Simulation summary

formula; space group; method; remark; result; experiment
trigonal Ta2N(10-10) with a cubic YbPd(110) overlayer; -; r2SCAN+rVV10; -; "ideal work of separation (W_sep) 2.79 J/m^2; closest atomic contact across the interface 2.40 Å; ΔΦ (YbPd relative to Ta2N) -0.945 eV"; -
orthorhombic Sr2PdO3(001) deposited on tetragonal CuGaSe2(110); -; r2SCAN+rVV10 with HSE06 band edges; -; "valence band discontinuity ΔEv (positive if higher in Sr2PdO3) -0.280 eV; conduction band discontinuity ΔEc (positive if higher in Sr2PdO3) 0.386 eV"; -
B2O3(01−11)/W(110) interface; -; r2SCAN+rVV10; this method failed a lab check: a work of adhesion's change between two substrates; "separation work 0.750 J/m^2; effective work of adhesion min(W_sep, 2γ_metal) 0.750 J/m^2; contact angle (CA) 144 deg"; -
Bi2GeO5; Cmc21; DFT (r2SCAN); -; mean atomic volume 14.7 Å^3/atom; volume = 14.46 Å³/atom (diffraction)
Ia-3 In2O3(100) on P43212 ZnP2(001); -; r2SCAN+rVV10 with HSE06 band edges; -; "valence band discontinuity ΔEv (positive if higher in In2O3) -1.76 eV; conduction band discontinuity ΔEc (positive if higher in In2O3) -1.28 eV"; -
orthorhombic SrCaSi(001) with a hexagonal Cr2AlC(0001) overlayer; -; r2SCAN+rVV10; this method failed a lab check: work of separation; ideal work of separation (W_sep) 2.31 J/m^2; -
R-3m RbNdSe2(0001) on F-43m InP(111)B; -; r2SCAN+rVV10 with HSE06 band edges; 4f levels left out; "valence band discontinuity ΔEv (positive if higher in RbNdSe2) -0.212 eV; conduction band discontinuity ΔEc (positive if higher in RbNdSe2) 0.915 eV"; -
Im-3m Mo(110) on Pbcn AlTaO4(010); -; r2SCAN+rVV10 with HSE06 band edges; this method failed a lab check: a barrier's change between two metals on one substrate; "electron barrier height 0.501 eV; hole barrier height 4.48 eV"; -